Computed values

When SrZrPt2Bi2 intermetallic (R3m) (biaxially strained by +2.25% in the (0001) plane, cell otherwise fixed) is calculated with PBEsol, the mean distance to the nearest neighbour is 2.789 Å, the shortest distance from Sr to its first shell of neighbours is 3.114 Å and the longest distance from Sr to its first shell of neighbours is 3.475 Å. When a freestanding sheet of ordered SnS0.75Se0.25 is calculated with PBE (remark: doubtful), the ionization energy is 4.1 eV. We ran PBE+U on Ba5Mn5O14 (P-3m1) and found that its net magnetic moment is 0.7 μB/atom. When Ca3NF3 (Pm-3m) is calculated with PBE, the volume is 16 Å³/atom. When TaTe2 (P63/mmc) is calculated with PBE+D3(BJ), the density is 9.638 g/cm³, the mean distance to the nearest neighbour is 2.782 Å, the lattice constant a is 3.637 Å, the lattice constant c is 13.12 Å and the mean distance from the Te site to its 3 nearest neighbours is 2.782 Å. Experiment gives TaTe2 (monoclinic, C2/m) a density of 9.4 g/cm³ (298 K). When PbGe3S4 (Pm) is calculated with rev-vdW-DF2, the calculated smallest direct gap is 1.197 eV. When CaLa2HfZn4 intermetallic (R-3m) is calculated with MACE-MPA-0 (machine-learned potential), the lowest optical phonon at the zone centre (negative if imaginary) is 50.78 cm⁻¹. We ran revTPSS on the tantalum tungsten nitride TaW2N3 (Cm) (in the TaNb2N3 lattice) and found that its calculated band gap is 0.0 eV. When the sodium yttrium zirconium oxide NaYZr2O6 (Amm2) is calculated with PBE, the lowest optical phonon at the zone centre (negative if imaginary) is -82.60 cm⁻¹. We ran vdW-DF2 on B2NP (P-6m2) and found that its volume is 14 Å³/atom. We ran PBE on DyMo2Fe10 intermetallic (Immm) and found that its volume is 13 Å³/atom. When the sodium lithium gallium telluride NaLiGa2Te4 (P-42c) is calculated with PW91, the mean electron effective mass is 0.35 m_e. When GaNO4 (I-4) (in the AlNO4 lattice) is calculated with PBEsol, the mean distance to the nearest neighbour is 1.459 Å and the mean distance from the Ga site to its 4 nearest neighbours is 1.868 Å. When Ti2Cd intermetallic (I4/mmm) is calculated with PBE, the volume is 18 Å³/atom. In experiments on Ti2Cd (I4/mmm), the volume is 18.36 Å³/atom (diffraction). We ran PBEsol on vacancy-ordered double perovskite Rb2SnBr6 (Fm-3m) (+3% biaxial strain in the (110) plane) (remark: doubtful) and found that its mean electronic relative permittivity is 3.471 and its long-wavelength refractive index (mean over directions) is 1.863. When the sodium silver mercury telluride NaAgHgTe2 (P-4m2) is calculated with AM05, the calculated band gap is 0.0 eV.